{"formula": "CrZnTe2", "sg": "R-3m", "case": "(11-20) surface, 5.9 Å film", "xc": "LDA", "remark": "not the ground state", "work function [eV]": 4.62}
{"formula": "CuS2", "sg": "Pnnm", "case": "(100) surface, 11.8 Å film", "xc": "PBE", "work function [eV]": 5.22}
{"formula": "GeSb₂Se₂Te₂", "sg": "R3m, rhombohedral", "case": "2D form, 2-layer-thick film", "xc": "r²SCANh", "remark": "doubtful: the step to a band edge, which was taken from another method's bands, may not hold here", "work function [eV]": 4.04}
{"formula": "Ca₂FeO₃Cl", "sg": "P4/nmm, tetragonal", "case": "2D form, 1 ML", "xc": "PBE+D3(BJ)", "work function [eV]": 4.75}
{"formula": "B2 NiAl", "sg": "Pm-3m", "case": "(110) surface, 12.3 Å film", "measured": "work function = 4.8 eV (single crystal, (110) face)", "xc": "PBE", "work function [eV]": 4.77}
{"formula": "AgIn₂(10-11) surface", "sg": "P-3m1, trigonal", "case": "8.1 Å thick film", "xc": "PBE", "work function [eV]": 3.94}
{"formula": "Ca₃GaAl₂Sb(1 0 0) surface", "sg": "Imm2, orthorhombic", "case": "4.3 Å thick film", "xc": "PBE", "work function [eV]": 3.58}
{"formula": "chromium disulfide(1 1 0) surface", "sg": "I-42d, tetragonal", "case": "7.2 Å thick film", "xc": "PBE", "work function [eV]": 5.67}
{"formula": "ordered W₀.₅Mo₀.₅Te₂", "sg": "Pmn2₁, orthorhombic", "case": "2D form, 1 ML", "xc": "PBE+D3(BJ)", "work function [eV]": 4.42}
{"formula": "RuCo₂", "case": "slab model of the (100) surface, ~9 Å thick ({10-12} of the parent hexagonal lattice), outermost Co replaced by Rh", "xc": "PBEsol", "work function [eV]": 4.82}
{"formula": "SnBi", "case": "slab model of the (100) surface, ~9 Å thick, outermost Sn replaced by Pb", "xc": "PBEsol", "work function [eV]": 4.07}
{"formula": "RhSn(0 0 1) surface", "sg": "P2₁3, cubic", "case": "7.6 Å thick film", "xc": "PBEsol", "work function [eV]": 4.49}
{"formula": "BaFeCoAs₂(1 0 0) surface", "sg": "I-4m2, tetragonal", "case": "7.8 Å thick film", "xc": "optB86b-vdW", "remark": "doubtful", "work function [eV]": 3.88}
{"formula": "CuZnSe2", "sg": "R3m", "case": "(11-20) surface, 3.9 Å film", "xc": "r2SCAN", "work function [eV]": 5.96}
{"formula": "ordered Zr₀.₅Ti₀.₅N(1 1 0) surface", "sg": "P4/mmm, tetragonal", "case": "6.6 Å thick film", "xc": "PBE", "work function [eV]": 2.39}
{"formula": "Ni₂CuSn(0 0 1) surface", "sg": "Cmcm, orthorhombic", "case": "4.3 Å thick film", "xc": "LDA", "work function [eV]": 4.83}
{"formula": "GeBi₂Te₄", "sg": "R3m, rhombohedral", "case": "2D form, 1 ML", "xc": "r²SCAN+SOC", "remark": "doubtful", "work function [eV]": 4.84}
{"formula": "AuAg(0 1 0) surface", "sg": "Pmmn, orthorhombic", "case": "12.1 Å thick film", "xc": "PBE+D3(BJ)", "work function [eV]": 4.65}
{"formula": "TaNbSb2", "sg": "Imm2", "case": "(010) surface, 11.1 Å film", "xc": "PBE", "work function [eV]": 4.48}
{"formula": "Pb₃SSe₂(11-20) surface", "sg": "P-3m1, trigonal", "case": "6.5 Å thick film", "xc": "PBE", "work function [eV]": 4.32}
{"formula": "TiNiSi₂", "case": "slab model of the (100) surface, ~8 Å thick, indexed on the ordered crystal's axes, outermost Ti replaced by Nb", "xc": "LDA", "work function [eV]": 4.47}
{"formula": "TiSnS₄", "sg": "C2/m, monoclinic", "case": "2D form, 3-layer-thick film", "xc": "LDA", "work function [eV]": 6.53}
{"formula": "TiW(0 0 1) surface", "sg": "P2₁/m, monoclinic", "case": "10.3 Å thick film", "xc": "r2SCAN", "work function [eV]": 3.44}
{"formula": "face-centered cubic cobalt(1 1 0) surface", "case": "7.5 Å thick film", "measured": "Co (fcc, Fm-3m): work function = 5 eV", "xc": "PBE", "work function [eV]": 4.37}
{"formula": "In₂Al₂Se₃Te₃", "case": "neutral tellurium-on-indium antisite (5-fold site) in a sheet, 20 atoms per supercell", "xc": "HSEsol", "remark": "doubtful", "work function [eV]": 5.18}
{"formula": "ThPd₂Si₂", "case": "slab model of the (100) surface, ~10 Å thick, outermost Pd replaced by Fe", "xc": "PBEsol", "work function [eV]": 4.30}
{"formula": "PdNiGeSi(1 0 0) surface", "sg": "Pmn2₁, orthorhombic", "case": "5.0 Å thick film", "xc": "PBE", "work function [eV]": 4.47}
{"formula": "Li5In4", "sg": "P-3m1", "case": "(11-20) surface, 9.4 Å film", "xc": "LDA", "work function [eV]": 4.05}
{"formula": "YPtZn(1 1 0) surface", "sg": "I4mm, tetragonal", "case": "9.9 Å thick film", "xc": "PBEsol", "work function [eV]": 3.59}
{"formula": "ScCuP₂(1 0 0) surface", "sg": "P4/nmm, tetragonal", "case": "5.4 Å thick film", "xc": "PBE", "work function [eV]": 4.56}
{"formula": "ordered W₀.₅Mo₀.₅N(1 0 0) surface", "sg": "Imm2, orthorhombic", "case": "5.7 Å thick film", "xc": "r2SCAN", "work function [eV]": 4.53}
{"formula": "MoRu(11-20) surface", "sg": "P-6m2, hexagonal", "case": "5.5 Å thick film", "xc": "BLYP", "work function [eV]": 3.64}